Calculated properties

| Compound | Symmetry | Case | Theory | Remark | Result | experiment |
|---|---|---|---|---|---|---|
| tetragonal VN (vanadium(III) nitride) | I4_1md, tetragonal | - | DFT-HSE06 | - | V/N 8.3 Å^3/atom | VN (Fm-3m): volume = 8.82 Å³/atom (293 K, diffraction) |
| tetragonal Ta2PtSiGe | I4/m, tetragonal | - | optB88-vdW | doubtful: it includes the strain energy of another functional's geometry | formation enthalpy -0.26 eV atom⁻¹ | - |
| tetragonal Ba3In2O6 | I4/mmm, tetragonal | -1.5% [100] uniaxial strain | mTASK | - | calculated Eg (direct) 2.909 eV | - |
| orthorhombic HgCd4S3Se2 | Imm2, orthorhombic | - | DFT-PBEsol | - | calculated electronic band gap 0.41 eV | - |